Calculated properties

## tetragonal LaPdGa₃ (I-4m2, No. 119), neutral V(La), 25-atom cell
LDA results
average outward movement of the atoms coordinating the defect site: -0.017 Å
maximum host-atom displacement: 0.123 Å

## trigonal In₆P₃SbAs₂ (P31m, No. 157), O(P), 1 in 9
r²SCAN0 results
remark: doubtful
total magnetic moment per cell: 1 μ_B

## PdCd3 (Pm-3m), (111) surface, 4.8 Å film
PBE results
remark: doubtful: it includes the strain energy of another functional's geometry
E_surf: 0.5 J m⁻²

## monoclinic GeSiO₄ (P2₁/c, No. 14)
PBE0@PBE results
calculated electronic band gap: 5.7 eV

## (001) orthorhombic Hf₂NbN₃ surface (Immm, No. 71), 4.7 Å film
PBEsol results
E_surf: 3.0 J m⁻²

## trigonal SnGe₂SeTe₂ (P3m1, No. 156), S(Te) (3-fold site), 1 in 8
PBE results
a: 4.203 Å
unit-cell edge length c: 10.94 Å
doped-site bond distance d_avg, averaged over the 3 nearest neighbours: 2.527 Å
relative change in volume per atom: -1.889 %

## trigonal In₂SeS (P-3m1, No. 164), two-dimensional (2D) nanosheet, 2 layers
SevenNet-0+D3(BJ) (machine-learned potential) results
energy of cleavage: 0.3 J m⁻²

## (001) orthorhombic Au₂AgSn surface (Cmcm, No. 63), 4.9 Å film
LDA results
remark: doubtful: it includes the strain energy of another functional's geometry
E_surf: 1.0 J m⁻²

## (11-20) rhombohedral RuRh surface (R-3m, No. 166), 4.0 Å film
PBEsol results
E_surf: 3.0 J m⁻²

## (11-20) rhombohedral Al₂PAs surface (R3m, No. 160), 7.9 Å film
PBE+D3 results
E_vac − E_VBM: 5.5 eV

## Co4NiSi10 (P-1), Ir substituting for Co (site 2 of 2), 1 in 8
SevenNet-0 (machine-learned potential) results
substitutional energy: 0.2 eV

## (110) cubic Ac surface (Fm-3m, No. 225), 9.8 Å film
PBEsol results
E_surf: 0.8 J m⁻²

## (11-20) hexagonal TiSiC₂ surface (P6₃mc, No. 186), 8.0 Å film
MACE-MPA-0 (machine-learned potential) results
E_surf: 1.8 J m⁻²

## (100) tetragonal Ni₂MnGa surface (I4/mmm, No. 139), 7.6 Å film
PBE results
mean nearest-neighbour distance: 2.483 Å
film thickness measured between the outermost atomic centers: 5.933 Å
minimum interatomic distance: 2.409 Å

## (110) tetragonal RuNiAl₂ surface (P4/mmm, No. 123), 6.3 Å film
PBEsol results
mean nearest-neighbour distance: 2.490 Å
film thickness measured between the outermost atomic centers: 4.236 Å
minimum interatomic distance: 2.412 Å

## hexagonal ScAuSi (P-6m2, No. 187), In(Au), 1 in 8
r²SCAN results
density of states N(E) averaged over approximately EF ± 0.4 eV: 0.427 states/eV per atom

## rhombohedral Mg₂Mn₃AlSe₈ (R-3m, No. 166), Ga(Mg), 1 in 4
PBEsol results
substitutional energy: 1.2 eV

## monoclinic Ge₅Sn₂C₅ (Pm, No. 6)
PBEsol results
density of states N(E) averaged over approximately EF ± 0.4 eV: 0.225 states/eV per atom

## (010) CdSb-type ZnSb surface, 3.9 Å film
LDA results
remark: doubtful
calculated electronic band gap: 1.1 eV
measured: bulk ZnSb (Pbca): band gap = 0.56 eV

## (11-20) rhombohedral CdPbSSe surface (R3m, No. 160), 8.1 Å film
PBEsol results
E_surf: 0.4 J m⁻²

## monoclinic SiO₂ (P2₁, No. 4)
PBEsol results
remark: doubtful: it relaxed to a cell whose proportions differ from the given one's by over 8%
calculated direct band gap: 5.567 eV
measured: SiO2 (P42/mnm): optical gap = 8.75 eV (single crystal, 290 K, optical absorption threshold)

## (110) GaP surface, 5.8 Å film
PBEsol results
E_vac − E_VBM: 5.4 eV
measured: ionisation energy = 6.01 eV ((110) face)

## orthorhombic Hf₂ZrSnO₈ (Pmmm, No. 47), neutral V(O) (next to 2 Hf and 1 Zr), 24-atom cell, from the pure elements
r²SCAN+rVV10 results
remark: doubtful: it includes the strain energy of another functional's geometry
formation energy E_f: 7.5 eV

## monoclinic In₃GaSe₄ (Pm, No. 6), Sn(In) (site 1 of 3), 8.33% Sn
PBE+D3(BJ) results
a: 6.882 Å
b: 3.973 Å
unit-cell edge length c: 8.539 Å
doped-site bond distance d_avg, averaged over the 4 nearest neighbours: 2.710 Å
relative change in volume per atom: 0.626 %